Calculated properties

formula, symmetry, case, observed, method, remark, result
rhombohedral AgCu7O4, "R-3m, no. 166", -, -, WC, -, single-crystal elastic constant C11 175.7 GPa; single-crystal elastic constant C12 171.6 GPa; single-crystal elastic constant C13 109.6 GPa; single-crystal elastic constant C33 108.6 GPa; single-crystal elastic constant C44 3.82 GPa
tetragonal Sr2AlNbO6 (strontium aluminum niobate), "P4/mmm, no. 123", -, -, MACE-MPA-0 (machine-learned potential), -, single-crystal elastic constant C44 97.08 GPa; Poisson's ratio from the Hill-averaged bulk and shear moduli 0.245; longitudinal sound velocity v_l (polycrystalline) 7.452 km/s; transverse wave speed c_T in a polycrystalline solid 4.332 km/s; Debye temperature from elastic constants 616.1 K
orthorhombic ordered Mg0.75Zn0.25O, "Cmmm, no. 65", (001) plane strained biaxially by -1.2%, -, rigid-ion Morse (force field), -, strain energy E_s 3.029 meV atom⁻¹; mean in-plane stress (negative in compression) -4.368 GPa
trigonal VSe2 (vanadium diselenide), "P-3m1, no. 164", -, -, DFT (LDA), doubtful: it includes the strain energy of another functional's geometry, heat of formation -0.72 eV atom⁻¹
rhombohedral ScSbSTe2, "R3m, no. 160", -, -, PBE+D3(BJ), -, calculated lowest direct band-gap energy E_dir 0.847 eV
monoclinic RbMnF4, "P21/c, no. 14", -, -, PBE+U, -, heat of formation -2.96 eV atom⁻¹
triclinic ordered Ta0.5Nb0.5Sb, "P1, no. 1", "ordering with P1 symmetry, 69% of pairs unlike", -, PET-OMAD-S (machine-learned potential), -, heat of formation -0.13 eV atom⁻¹
cubic potassium bismuthide, -, -, -, DFT-PBEsol, -, calculated band-gap energy 0.31 eV
rhombohedral ordered CdS0.5Se0.5, "R3m, no. 160", -, -, HSE06@PBE, -, calculated lowest direct band-gap energy E_dir 1.403 eV
FeSi-type ruthenium monosilicide, -, -, band gap 0.31 eV (activated resistivity), DFT (LDA), -, calculated band-gap energy 0.22 eV
rhombohedral ordered Sn0.2Si0.8C, "R3m, no. 160", +2.25% shear deformation between [1-100] and [0001], -, GFN1-xTB (tight binding), -, orientationally averaged effective hole mass (harmonic average) 1.156 m₀; strain energy E_s 1.712 meV atom⁻¹; shearing stress (τ) 2.095 GPa
tetragonal MoPdGe, "P4/nmm, no. 129", at the lattice parameters of IrPdGe, -, PW91, -, calculated band-gap energy 0.00 eV
orthorhombic Cr3Hf2ZrN6, "Amm2, no. 38", -, -, DFT-PBEsol, -, total magnetic moment per atom 0.64 Bohr magnetons per atom
wurtzite indium nitride, -, (11-20) plane strained biaxially by -3.6%, "unstrained InN (P63mc): density 6.81 g/cm³ (298 K); unstrained InN (hexagonal, P63mc): a = 3.54, c = 5.705 Å", DFT-PBEsol, -, lattice parameter a 3.478 Å; cell parameter along the c axis 5.510 Å; volumetric mass density 7.161 g/cm^3; mean nearest-neighbor separation 2.134 Å; shortest center-to-vertex distance in the In coordination polyhedron 2.134 Å; longest In–neighbour distance in the first coordination sphere 2.141 Å
B2 rhodium aluminide, "Pm-3m, no. 221", at 2.5 GPa, -, DFT-PBE, -, density of electronic states g(E) within roughly 0.2 eV on either side of the Fermi level 0.277 states/eV per atom; ⟨v_F⟩ 5.562 10⁵ m/s
hexagonal WMoS2Se2, "P-6m2, no. 187", (0001) plane strained biaxially by -4.5%, -, GFN1-xTB (tight binding), -, strain energy E_s 48.98 meV atom⁻¹; mean in-plane stress (negative in compression) -10.37 GPa